Simulation summary

ordered In0.5Ga0.25Al0.25P (space group No. 8)
functional: PBEsol
atomic volume: 23 Å3/atom

Ti2NbCo4Al5 (space group Pm)
functional: SevenNet-0 (machine-learned potential)
atomic volume: 14 Å3/atom

HfSnSe4 (space group P2/m)
functional: PBE+D3(BJ)
atomic volume: 25 Å3/atom

PbMg2Br6 (space group No. 8)
functional: PBEsol+D3(BJ)
atomic volume: 27 Å3/atom

Cs2PbCdCl6 (space group No. 123)
functional: PBEsol
atomic volume: 32 Å3/atom

InAl2B3N6 (space group No. 8)
functional: MACE-MPA-0 (machine-learned potential)
atomic volume: 9 Å3/atom

CdAg3 (space group No. 221)
functional: r2SCAN
atomic volume: 18 Å3/atom

HfMoAs2 (space group No. 44)
functional: PBEsol
atomic volume: 17 Å3/atom

ordered Al0.5Ga0.5InO3 (space group No. 146)
functional: PBEsol
atomic volume: 11 Å3/atom

diamond-cubic Ge (space group Fd-3m)
functional: PBE
atomic volume: 24 Å3/atom
expt.: volume 22.63 Å³/atom (298 K, diffraction)

La2O2Se (space group No. 164)
functional: MACE-MPA-0 (machine-learned potential)
atomic volume: 21 Å3/atom
expt.: volume 20.44 Å³/atom (diffraction)

Cd6Se3TeS2 (space group Cm)
functional: PET-OMAD-S (machine-learned potential)
atomic volume: 28 Å3/atom

SrGaAl (space group No. 187)
functional: PET-MAD-S 1.6 (machine-learned potential)
atomic volume: 26 Å3/atom

SrLaCuO4 (space group No. 107)
functional: SevenNet-l3i5 (machine-learned potential)
atomic volume: 13 Å3/atom

Li2Mg (space group No. 63)
functional: PBE
atomic volume: 20 Å3/atom

cubic K2AgSbCl6
functional: PET-OMat-S (machine-learned potential)
atomic volume: 31 Å3/atom